Computed values

1. PbSiCSn (Pmm2), +2% uniaxial strain along [010]: DFT (LDA) electronic DOS in a window of about ±0.2 eV centered on the Fermi energy 0.284 states/eV per atom, mean Fermi speed 8.522 10⁵ m/s
2. GaAl₂B₃N₆ (No. 156), shear strain of +4.5% between the [11-20] and [1-100] directions: HSE03 calculated lowest direct bandgap 4.723 eV
3. TiWO₅ (No. 38), +1.5% uniaxial deformation along [001]: DFT-PBEsol electronic DOS in a window of about ±0.2 eV centered on the Fermi energy 0.088 states/eV per atom
4. TiV₂NbO₈ (No. 65): DFT-PBE (remark: doubtful: it includes the strain energy of another functional's geometry) formation energy per atom -2.6 eV atom⁻¹
5. HfZrW₃Ti₃Si₈ (No. 25), biaxially strained by -1.2% in the (001) plane: DFT-PBE first-shell Zr bond distance (max.) 3.126 Å, strain perpendicular to the (001) plane 1.520 %
6. TaNb₃As₂Bi₂ (No. 8): PET-OMAD-S (machine-learned potential) lowest zone-centre optic mode frequency (negative when imaginary) 79.20 cm-1
7. Ni₂NCl (No. 115): DFT (LDA) V/N 12 Å³/atom
8. Nb₃Sb (No. 223), biaxially strained by -3.6% in the (001) plane: DFT-r2SCAN V/N 18 Å³/atom; vs observed: unstrained Nb3Sb (Pm-3n): volume 18.24 Å³/atom (diffraction)